First-principles data

Q: What does DFT-LDA give for MgZn2S2Se in I4mm (remark: doubtful: it includes the strain energy of another functional's geometry)?
A: The formation energy per atom is -0.88 eV atom⁻¹.

Q: What does HSE03 give for tetragonal Mn5Pb2Al in I4/mmm (remark: doubtful: it relaxed to a cell whose proportions differ from the given one's by over 8%)?
A: The bulk modulus B is 42 GPa.

Q: What does LDA (VWN) give for CoAgRu6 in P2/m?
A: The computed bandgap energy is 0.00 eV.

Task: estimate the GAM result for CoNiAl2 in Fm-3m.
Answer: formation energy per atom -0.56 eV atom⁻¹

Q: What does r2SCAN+SOC give for tetragonal CrNbF6 in P4/mmm (FM)?
A: The total magnetic moment per atom is 0.20 μB per atom.

Q: What does r2SCAN meta-GGA give for FePd4 in I4/m (spins up-up-down)?
A: The total magnetic moment per atom is 0.31 μB per atom.

Task: estimate the HSE06 hybrid DFT result for hexagonal CaSb in P63/mmc (+1.5% (0001) biaxial strain).
Answer: volume 33.4 Å3/atom

Task: estimate the DFT (PBEsol) result for Na3TaF8 in C2/c (-1% biaxial strain in the (100) plane).
Answer: total energy per atom referenced to zero strain 0.899 meV per atom and avg. in-plane stress (+ = tension) -0.729 GPa

Q: What does PBEsol+DMFT give for rhombohedral RbRhS2 in R3m (in the CsRhS2 lattice)?
A: The computed bandgap energy is 1.41 eV.

Task: estimate the rev-vdW-DF2 result for triclinic H3Se2 in P1 (under an applied pressure of 1 GPa).
Answer: electron effective mass m* 0.38 mₑ

Q: What does TASK give for monoclinic LiAlSiGeO6 in P2?
A: The electron effective mass m* is 0.61 mₑ.

Q: What does r2SCAN+D3(BJ) give for triclinic C20H13Br2As in P-1?
A: The electron effective mass m* is 2.80 mₑ.

Q: What does DFT (PBEsol) give for Sc2In2P3F3 in C2?
A: The formation energy per atom is -1.68 eV atom⁻¹.

Q: What does rev-vdW-DF2 give for orthorhombic nitrous oxide in Pnma (remark: doubtful)?
A: The orientationally averaged effective hole mass (harmonic average) is 7.430 mₑ.

Task: estimate the r2SCAN meta-GGA result for orthorhombic TaNi3.
Answer: volume 12.0 Å3/atom
In the lab, TaNi3 (Pmmn) shows a volume of 12.34 Å³/atom (diffraction).

Task: estimate the PBEsol+DMFT result for rhombohedral Ti6GaN in R-3.
Answer: largest lasting magnetic moment of any d shell in the paramagnetic regime 0.192 Bohr magnetons, maximum short-time (τ = 0) d-shell moment 1.634 Bohr magnetons and quasiparticle mass enhancement 1.275

Q: What does RPA@r2SCAN give for tetragonal CdZr2Mo in P4/mmm?
A: The formation energy per atom is -0.10 eV atom⁻¹.

Task: estimate the DFT (PBEsol) result for cubic ReW3O12 in Im-3m.
Answer: shear modulus (VRH average) 131.4 GPa, VRH Young's modulus 335.7 GPa, elastic stiffness coefficient c11 656.2 GPa, elastic stiffness coefficient c12 47.93 GPa, elastic stiffness coefficient c44 68.98 GPa and νH 0.277

Task: estimate the PBEsol+SOC result for tetragonal MoMnIr2 in P4/mmm.
Answer: total magnetic moment per atom 0.28 μB per atom

Task: estimate the rVV10 result for a two-dimensional structure of C3NH5Cl.
Answer: electron effective mass m* 5.85 mₑ

Q: What does GFN1-xTB (tight binding) give for tetragonal Pd8Cu in I4/mmm?
A: The lowest Γ-point phonon frequency excluding acoustic modes (imaginary reported as negative) is 96.31 cm⁻¹.

Q: What does r2SCAN meta-GGA give for tetragonal PbSn2ZnTe4 in P4mm?
A: The volume is 31.3 Å3/atom.

Q: What does PBE0-1/3 give for monoclinic CdAl4SbAs3Se in Pm ((100) plane strained biaxially by +2.25%, remaining dimensions unchanged)?
A: The computed smallest direct gap is 2.600 eV.

Task: estimate the MACE-MPA-0 (machine-learned potential) result for monoclinic Pd2Pt7AuAg in Cm ((010) plane strained biaxially by +1%, remaining dimensions unchanged).
Answer: total energy per atom referenced to zero strain 3.894 meV per atom and avg. in-plane stress (+ = tension) 3.821 GPa

Task: estimate the DFT-LDA result for tetragonal MgMnSe2 in P-4m2.
Answer: electron effective mass m* 1.93 mₑ

Q: What does DFT (PBEsol) give for orthorhombic Ca3SnF2 in Cmcm (under an applied pressure of 1 GPa)?
A: The volume is 21.9 Å3/atom.

Task: estimate the MS0 result for rhombohedral Ga4B3As7 in R3.
Answer: orientationally averaged effective hole mass (harmonic average) 0.209 mₑ

Task: estimate the SevenNet-l3i5 (machine-learned potential) result for rhombohedral SrMgNi4Sn2 in R-3m.
Answer: lowest Γ-point phonon frequency excluding acoustic modes (imaginary reported as negative) 55.28 cm⁻¹

Task: estimate the HSE12 result for ε-bismuth oxide (-1.2% (001) biaxial strain).
Answer: computed bandgap energy 3.54 eV
Measurements on unstrained Bi2O3 (α, monoclinic, P21/c) find a band gap of 2.8 eV.

Q: What does vdW-DF-C09 give for anticotunnite magnesium silicide (uniaxial [001] strain of -1.6%)?
A: The computed bandgap energy is 0.00 eV.
In experiments on unstrained Mg2Si (antifluorite, Fm-3m), the band gap is 0.77 eV (0 K).

Task: estimate the HSE06+BSE result for orthorhombic RbScGaF7 in Amm2.
Answer: lowest direct exciton binding energy 1.510 eV, E_opt (first bright exciton) 6.078 eV and n(589 nm) with excitonic effects 1.596

Task: estimate the r2SCAN+SOC result for monoclinic ZrNb4 in C2/m.
Answer: density of electronic states g(E) within roughly 0.2 eV on either side of the Fermi level 1.493 states/eV per atom